Calculated properties

| Formula | Space group | Case | Theory | Remark | Formation enthalpy [eV/atom] | observed |
|---|---|---|---|---|---|---|
| monoclinic Mo2 Ti1 | P2_1/m | - | LDA | doubtful: it includes the strain energy of another functional's geometry | -0.10 | - |
| monoclinic N2 Si1 Sr1 | P2_1/c | - | PBEsol | - | -1.34 | - |
| CrFeTe2 | P-3m1 | - | RPBE | doubtful: it includes the strain energy of another functional's geometry | 0.07 | - |
| double perovskite K2AgSbCl6 | - | - | PET-OMAD-S (machine-learned potential) | - | -1.24 | - |
| Bi2InSbSe6 | Cm | - | PBE+D3(BJ) | - | -0.39 | - |
| trigonal Nb1 Se3 Te1 W1 | P3m1 | - | optB86b-vdW | doubtful: it includes the strain energy of another functional's geometry | -0.55 | - |
| VGe2Sb | R3m | - | PET-OMat-S (machine-learned potential) | - | 0.19 | - |
| rhombohedral I6 Pb1 Sn1 | R3 | - | r²SCAN+D3(BJ) | - | -0.77 | - |
| orthorhombic Ge1 O4 Zr1 | Cmmm | - | r2SCAN | - | -2.66 | - |
| orthorhombic O1 Sn1 | Pmn2_1 | - | MACE-MPA-0 (machine-learned potential) | doubtful: it includes the strain energy of another functional's geometry | -1.33 | O1 Sn1 (P4/nmm): formation enthalpy -285.8 kJ/mol, or -1.481 eV/atom (298 K) |
| monoclinic ordered Al0.5Ga0.5N | Cm | - | MACE-MPA-0 (machine-learned potential) | - | -1.00 | - |
| Sb2Se3 | Pnma | sheet, 1 layer | PBE+D3(BJ) | - | -0.13 | - |
| orthorhombic Fe1 Ni1 Pd1 | Imm2 | - | MACE-MPA-0 (machine-learned potential) | - | -0.04 | - |
| orthorhombic Ge1 O8 Si1 Sn2 | Immm | - | r²SCAN+rVV10 | - | -2.10 | - |
| monoclinic ordered Hf0.5Zr0.5N | C2/m | - | PW91 | doubtful: it includes the strain energy of another functional's geometry | -1.99 | - |
| monoclinic Hf1 S5 Se1 Zr1 | Pm | 2D sheet, thickness 1 layer | rev-vdW-DF2 | doubtful: it includes the strain energy of another functional's geometry | -1.30 | - |
| orthorhombic Mg2 O3 Zn1 | Immm | - | SCAN | doubtful: it includes the strain energy of another functional's geometry | -2.56 | - |
| RuPdZnPb | P4mm | - | MACE-MPA-0 (machine-learned potential) | - | 0.03 | - |
| hexagonal Ag3 As1 | P6_3cm | - | PBEsol | - | 0.09 | - |
| SiGeN2O | P21 | - | SevenNet-l3i5 (machine-learned potential) | - | -1.11 | - |
| monoclinic Cd1 O6 Pb1 S2 | Pm | - | MACE-MPA-0 (machine-learned potential) | - | -1.37 | - |
| tetragonal H1 Li1 O1 | P4/nmm | 2D sheet, thickness 1 layer | MACE-MPA-0+D3(BJ) (machine-learned potential) | - | -1.69 | - |
| B27 TiSi | - | - | LDA | doubtful: it includes the strain energy of another functional's geometry | -0.87 | formation enthalpy -143 kJ/mol (mass spectrometry) |
| Sb4S3SeTe2 | Pm | - | PBE+D3(BJ) | - | -0.23 | - |